DFT results

[SCAN] Sr₄Sb₂O (I4mm): average volume per atom = 30.7 Å^3/atom
[PBEsol] Zn₂V₃MnO₈ (R3̄m): average volume per atom = 10.4 Å^3/atom
[PBEsol] MgCuSTe (P4/mmm): average volume per atom = 19.4 Å^3/atom
[MACE-MPA-0 (machine-learned potential)] LaSeCl (Pnma): average volume per atom = 25.5 Å^3/atom
[r²SCAN] Ba₃ZnSe₄ (R3̄c), -0.8% uniaxial deformation along [0001]: average volume per atom = 32.6 Å^3/atom
[HISS] SrCa₄Mg (P4/mmm): average volume per atom = 42.7 Å^3/atom
[PBEsol] BaCaAl₄O₈ (Pm), biaxially strained by -1.5% in the (100) plane: average volume per atom = 11.0 Å^3/atom
[PBEsol] AuRh₇ (Fm3̄m), -1.2% uniaxial deformation along [110]: average volume per atom = 13.8 Å^3/atom
[HISS] Mg₃La₂LuN₃O₃ (C2/m): average volume per atom = 14.2 Å^3/atom
[LDA] SbInSeTe₂ (R3m): average volume per atom = 28.6 Å^3/atom
[HSE06] Ca₂IrO₄ (I4/mmm) (remark: doubtful: the cell isn't fully relaxed): average volume per atom = 12.6 Å^3/atom [measured: Ca2IrO4 (P-62m): volume = 11.70 Å³/atom (diffraction)]
[PBEsol] Ni₃Sn (P6₃/mmc), P = 4 GPa: average volume per atom = 12.2 Å^3/atom [measured: Ni3Sn (P63/mmc) at ambient pressure: volume = 12.89 Å³/atom (diffraction)]
[HSE06] Sr₄AuZn₃ (Pmm2): average volume per atom = 32.0 Å^3/atom
[r²SCAN] GeSi₅C₆ (P4̄m2): average volume per atom = 10.6 Å^3/atom
[r²SCAN] Sn₄Si₇C (P3m1): average volume per atom = 23.2 Å^3/atom
[PET-MAD-S 1.6 (machine-learned potential)] RaPtCl6 (R-3m): average volume per atom = 27.3 Å^3/atom
[r²SCAN] In5P2Sb3 (Imm2): average volume per atom = 31.1 Å^3/atom
[MACE-MPA-0 (machine-learned potential)] Nb₄Mn₄Ni₄Tl₃Ga (P4̄3m) (remark: not the ground state): average volume per atom = 15.2 Å^3/atom
[HSE06] Ca₂IrNi₃P₄ (P4̄m2): average volume per atom = 14.6 Å^3/atom
[TM] A15 V3Ge (Pm-3n): average volume per atom = 13.2 Å^3/atom [measured: volume = 13.69 Å³/atom (diffraction)]
[HSE06] ordered AlP₀.₅Sb₀.₅ (I4̄2d), -0.8% uniaxial deformation along [100]: average volume per atom = 24.4 Å^3/atom
[BEEF-vdW] WC-type MoC, +2% uniaxial deformation along [11̄00]: average volume per atom = 10.6 Å^3/atom
[PET-OMAD-S (machine-learned potential)] W3CAs (Cmcm): average volume per atom = 13.5 Å^3/atom
[GFN1-xTB (tight binding)] Rh₈Cu (I4/mmm), P = 16 GPa: average volume per atom = 13.2 Å^3/atom
[PBEsol] WHf3S4Se4 (Cm), Cm order with 33% unlike pairs: average volume per atom = 22.0 Å^3/atom
[PBEsol] Cs₂CeCl₆ (P3̄m1): average volume per atom = 31.8 Å^3/atom [measured: volume = 32.48 Å³/atom (diffraction)]
[rev-vdW-DF2] Sc₂Ge₂O₅ (P3̄m1): average volume per atom = 13.1 Å^3/atom
[r2SCAN+D3(BJ)] C₁₀H₁₂N₂O₈S₂ (P1̄), P = 0.5 GPa: average volume per atom = 9.9 Å^3/atom [measured: C10H12N2O8S2 (P-1) at ambient pressure: volume = 10.53 Å³/atom (diffraction)]
[PET-OMat-S (machine-learned potential)] Cr₃PtAu₄ (P2/m): average volume per atom = 16.7 Å^3/atom
[r2SCAN+D3(BJ)-ATM] CH₇P₇O₄ (Pc), biaxially strained by +2% in the (100) plane: average volume per atom = 15.0 Å^3/atom
[PBEsol] InPd4BiSb2 (Cm), Imm2 order: average volume per atom = 20.4 Å^3/atom
[rev-vdW-DF2] Pb₄SnS₄Te (R3m): average volume per atom = 28.4 Å^3/atom